cuprite (copper(I) oxide), at 4 gigapascals; SevenNet-l3i5 (machine-learned potential); atomic volume 12.6 Å^3/atom; vs lab value: Cu2O (Pn-3m) at ambient pressure: volume 12.97 Å³/atom (diffraction)
antifluorite diiridium phosphide; DFT-PBE; atomic volume 14.6 Å^3/atom; vs lab value: volume 14.19 Å³/atom (diffraction)
cubic caesium cadmium chloride (Pm-3m), at 0.5 gigapascals; DFT-PBEsol; atomic volume 27.9 Å^3/atom; vs lab value: CsCdCl3 (Pm-3m) at ambient pressure: volume 28.12 Å³/atom (diffraction)
B20 cobalt monosilicide, at 3 gigapascals; PET-OMAD-S (machine-learned potential); atomic volume 10.4 Å^3/atom
2H-silicon carbide (P6₃mc), -2.4% [0001] uniaxial strain; revPBE; atomic volume 10.5 Å^3/atom; vs lab value: unstrained SiC (P63mc): volume 10.34 Å³/atom (diffraction)
fcc aluminum, at 5 gigapascals; MACE-MPA-0 (machine-learned potential); atomic volume 15.6 Å^3/atom; vs lab value: Al (Fm-3m) at ambient pressure: volume 16.60 Å³/atom (diffraction)
AgLi (I41/amd); DFT-PBEsol; atomic volume 15.5 Å^3/atom; vs lab value: AgLi (Pm-3m): volume 15.90 Å³/atom (diffraction)
tetragonal PTO (P4mm), at 20 gigapascals; DFT-PBEsol; atomic volume 11.1 Å^3/atom; vs lab value: PbTiO3 (P4mm) at ambient pressure: volume 12.66 Å³/atom (90 K, diffraction)